| Crystal | Space group | System | Method | Remark | Result | expt. |
|---|---|---|---|---|---|---|
| Pb$_3$ZrTi$_2$O$_9$ | Cmmm, no. 65 | under 6 GPa | GW (G0W0@HSE06) | - | calculated band-gap energy 3.42 eV | - |
| Bi$_2$GeO$_5$ | Cmc2$_1$, no. 36 | [010] axis strained uniaxially by -1.2% | GAM | - | calculated band-gap energy 2.69 eV | Bi2GeO5 (orthorhombic, Cmc21): optical gap = 3.35 eV (powder, nanostructure, from absorption edge near 370 nm, nanosheet microflowers, UV-vis diffuse reflectance) |
| In$_2$AlN$_3$ | I4/mmm, no. 139 | - | HISS+SOC | - | calculated direct gap E$_g$,dir 3.527 eV | - |
| Fe$_{10}$SnPb | C2/m, no. 12 | - | PBEsol+DMFT | - | maximum PM-phase persistent d-shell moment 2.417 Bohr magnetons; instantaneous d-shell moment (maximum over sites) 2.662 Bohr magnetons | - |
| CrAl$_3$ | I4/mmm, no. 139 | - | SOGGA11 | not the ground state | total magnetic moment per atom 0.45 μB per atom | - |
| HfTeSe$_4$ | C2/m, no. 12 | - | MS2 | - | calculated direct gap E$_g$,dir 0.681 eV | - |
| Ni$_3$Pd$_3$Sn$_2$ | P2$_1$/m, no. 11 | - | r2SCAN | - | cell volume per atom 14.5 Å³/atom | - |
| Ta$_6$FeBi$_2$ | P-62m, no. 189 | constrained to the Zr$_6$FeBi$_2$ lattice | r2SCAN-L | - | density of states within about 0.2 eV of the Fermi energy 1.256 states/eV per atom | - |
| W$_2$Ir$_3$Ni$_3$ | P-6m2, no. 187 | - | PBEsol | - | heat of formation -0.23 eV/atom | - |
| MnAg$_2$ | C2/m, no. 12 | - | SevenNet-0 (machine-learned potential) | - | heat of formation 0.16 eV/atom | - |
| GeS2 | I-42d | +3% uniaxial strain along [001] | r2SCAN | - | cell volume per atom 24.1 Å³/atom | unstrained GeS2 (I-42d): volume = 22.88 Å³/atom (diffraction) |
| Li$_2$ZnTi$_3$O$_8$ | P2$_1$3, no. 198 | +1.6% (001) biaxial strain, out-of-plane dimension fixed | PBEsol | - | E$_{strained}$ − E$_{unstrained}$ 4.422 meV per atom; average in-plane stress (σ$_{xx}$ + σ$_{yy}$)/2 (tensile > 0) 4.145 GPa | - |